{"formula": "R-Nb2O5", "sg": "C2/m", "measured": "volume = 14.64 Å³/atom (diffraction)", "xc": "r2SCAN+rVV10", "cell volume per atom [Å^3/atom]": 13.9}
{"formula": "YbThNi2Sn", "sg": "Imm2", "xc": "r2SCAN", "calculated density [g/cc]": 10.38, "energy relative to competing phases [meV per atom]": 72, "atomization energy per atom [eV per atom]": 4.63, "DOS at EF [per eV per atom]": 0.68}
{"formula": "elpasolite InKCs2F6", "xc": "r2SCAN", "enthalpy of formation [eV per atom]": -3.03}
{"formula": "Cu2TiSi2", "sg": "I4/mmm, No. 139", "xc": "r2SCAN+rVV10", "net magnetic moment μ [Bohr magnetons per atom]": 0.00}
{"formula": "NbH", "sg": "Cmme", "xc": "linear response in r2SCAN", "electron-phonon coupling constant λ": 0.34}
{"formula": "BeZn3Te4", "sg": "R3m, No. 160", "xc": "r2SCAN+rVV10 with independent particles and r2SCAN+rVV10's gap", "high-frequency dielectric constant ε∞ in the independent-particle approximation": 7.85, "variation of the optical absorption onset with polarisation [eV]": 0.12}
{"formula": "RhV3H", "sg": "Amm2, No. 38", "xc": "r2SCAN+rVV10", "enthalpy of formation [eV per atom]": -0.25}
{"formula": "MgBaSi", "sg": "P4/nmm, No. 129", "xc": "HSE06", "calculated band gap [eV]": 0.00}
{"formula": "CuRuLiSi", "sg": "R-3m, No. 166", "xc": "r2SCAN", "net magnetic moment μ [Bohr magnetons per atom]": 0.00}
{"formula": "KSrTa2O6", "sg": "P4/mmm", "xc": "PBE", "cell volume per atom [Å^3/atom]": 13.2}
{"formula": "Rb2Po2O5", "sg": "P2_1/c, No. 14", "xc": "r2SCAN", "cell volume per atom [Å^3/atom]": 19.1}
{"formula": "Sr2(PF6)2ClF", "sg": "C2", "xc": "r2SCAN", "energy relative to competing phases [meV per atom]": 29}